tetragonal KSnTe2 [I4/mcm, tetragonal] / HLE17 / density of states N(E) averaged over approximately EF ± 0.2 eV: 0.356 states/eV per atom
FeNiAl2 [P4/mmm] / r2SCAN / density of states N(E) averaged over approximately EF ± 0.2 eV: 0.469 states/eV per atom / average vF: 3.456 10⁵ m/s
hexagonal Ta4V3 [P6/mmm, hexagonal] / r²SCAN-L / density of states N(E) averaged over approximately EF ± 0.2 eV: 1.036 states/eV per atom
tetragonal Li3BiTe4 [I4/mmm, tetragonal] / MS2 / density of states N(E) averaged over approximately EF ± 0.2 eV: 0.875 states/eV per atom
L10 NiFe [P4/mmm], +2.25% uniaxial strain along [110], other dimensions held / PBEsol / density of states N(E) averaged over approximately EF ± 0.2 eV: 0.649 states/eV per atom / average vF: 4.585 10⁵ m/s / spin polarization around the Fermi energy: -36.46 % / max. atomic spin moment ms: 2.590 μB / strain energy per atom: 4.589 meV/atom / uniaxial stress σ (positive in tension): 5.949 GPa; vs measured: unstrained Fe0.5Ni0.5 (alloy, Fm-3m): ordered moment = 2.54 μB (single crystal, for Fe, 300 K, disordered, neutron scattering)
CuO [Fm-3m] / LDA / density of states N(E) averaged over approximately EF ± 0.2 eV: 0.677 states/eV per atom / average vF: 4.956 10⁵ m/s / arithmetic mean of the Voigt and Reuss shear moduli: 60.40 GPa / aggregate Young's modulus Y (VRH): 166.9 GPa / elastic stiffness coefficient c11: 327.8 GPa / elastic stiffness coefficient c12: 189.4 GPa; vs measured: CuO (C2/c): shear modulus = 47 GPa (polycrystal, measured elastic data extrapolated to full density), Young's modulus = 125 GPa (polycrystal, measured elastic data extrapolated to full density)
Heusler NbCo2Al [Fm-3m], at 8 GPa / GAM / density of states N(E) averaged over approximately EF ± 0.2 eV: 0.248 states/eV per atom / average vF: 3.598 10⁵ m/s / spin polarization around the Fermi energy: 94.86 % / max. atomic spin moment ms: 1.119 μB; vs measured: NbCo2Al (Fm-3m) at ambient pressure: ordered moment = 0.67 μB (for Co)
hexagonal Ba2PdNiSb2 [P-6m2, hexagonal] / v2-sregTM / density of states N(E) averaged over approximately EF ± 0.2 eV: 0.754 states/eV per atom / spin polarization around the Fermi energy: -26.14 % / max. atomic spin moment ms: 0.257 μB
hexagonal zinc silicon nitride (ZnSiN2) [P-6m2, hexagonal] / rev-vdW-DF2 / density of states N(E) averaged over approximately EF ± 0.2 eV: 0.284 states/eV per atom / average vF: 4.921 10⁵ m/s
tetragonal Pt5Ag [P4/mmm, tetragonal], -0.8% biaxial strain in the (100) plane / HLE17 / density of states N(E) averaged over approximately EF ± 0.2 eV: 1.400 states/eV per atom
rhombohedral Zr3O [R-3c, rhombohedral], +2% biaxial strain in the (11-20) plane / HSE06 / density of states N(E) averaged over approximately EF ± 0.2 eV: 0.274 states/eV per atom / strain energy per atom: 10.34 meV/atom / average in-plane stress (tensile positive): 4.361 GPa
monoclinic RaN2 [C2/c, monoclinic], -0.75% biaxial strain in the (010) plane / PBEsol / density of states N(E) averaged over approximately EF ± 0.2 eV: 0.559 states/eV per atom / strain energy per atom: 0.732 meV/atom / average in-plane stress (tensile positive): -0.632 GPa
hexagonal PtRe2Se2Te4 [P-6m2, hexagonal] / r²SCAN+rVV10 / density of states N(E) averaged over approximately EF ± 0.2 eV: 0.592 states/eV per atom / spin polarization around the Fermi energy: 22.39 % / max. atomic spin moment ms: 0.896 μB
orthorhombic TiTaRe3 [Fmm2, orthorhombic], at 10 GPa / r²SCAN+rVV10 / density of states N(E) averaged over approximately EF ± 0.2 eV: 0.544 states/eV per atom
chromium gallium carbide MAX phase, -3% biaxial strain in the (0001) plane / r2SCAN / density of states N(E) averaged over approximately EF ± 0.2 eV: 0.652 states/eV per atom / strain energy per atom: 23.78 meV/atom / average in-plane stress (tensile positive): -12.18 GPa
rhombohedral RuCo3GeSi3 [R3, rhombohedral], -1% biaxial strain in the (0001) plane / AM05 / density of states N(E) averaged over approximately EF ± 0.2 eV: 0.771 states/eV per atom
tetragonal MnPt7 [I4/mmm, tetragonal] / N12 / density of states N(E) averaged over approximately EF ± 0.2 eV: 1.154 states/eV per atom / spin polarization around the Fermi energy: 21.22 % / max. atomic spin moment ms: 3.569 μB
TaRu3 [Pm-3m] / MS-PBEl / density of states N(E) averaged over approximately EF ± 0.2 eV: 1.077 states/eV per atom / average vF: 4.937 10⁵ m/s
rhombohedral NbBSe [R-3m, rhombohedral] / rVV10 / density of states N(E) averaged over approximately EF ± 0.2 eV: 0.258 states/eV per atom
orthorhombic Sr3Al2Ge2 [Immm, orthorhombic], -2.25% biaxial strain in the (100) plane, other dimensions held / PBEsol / density of states N(E) averaged over approximately EF ± 0.2 eV: 0.303 states/eV per atom / strain energy per atom: 9.816 meV/atom / average in-plane stress (tensile positive): -2.594 GPa
cubic YAuPd4 [F-43m, cubic] / PBEsol+U (remark: doubtful) / density of states N(E) averaged over approximately EF ± 0.2 eV: 0.610 states/eV per atom
cubic AgPd2Zn [Fm-3m, cubic], started as I4/mmm / HSE06 / density of states N(E) averaged over approximately EF ± 0.2 eV: 0.135 states/eV per atom / arithmetic mean of the Voigt and Reuss shear moduli: 31.07 GPa / aggregate Young's modulus Y (VRH): 86.54 GPa / elastic stiffness coefficient c11: 149.5 GPa / elastic stiffness coefficient c12: 126.4 GPa / elastic stiffness coefficient c44: 58.62 GPa
trigonal Al2CuInO5 [P3m1, trigonal], on the lattice of Sc2CuInO5 / revTPSS / density of states N(E) averaged over approximately EF ± 0.2 eV: 0.341 states/eV per atom / max. atomic spin moment ms: 0.132 μB
WPt3 [P63/mmc] / WC / density of states N(E) averaged over approximately EF ± 0.2 eV: 0.596 states/eV per atom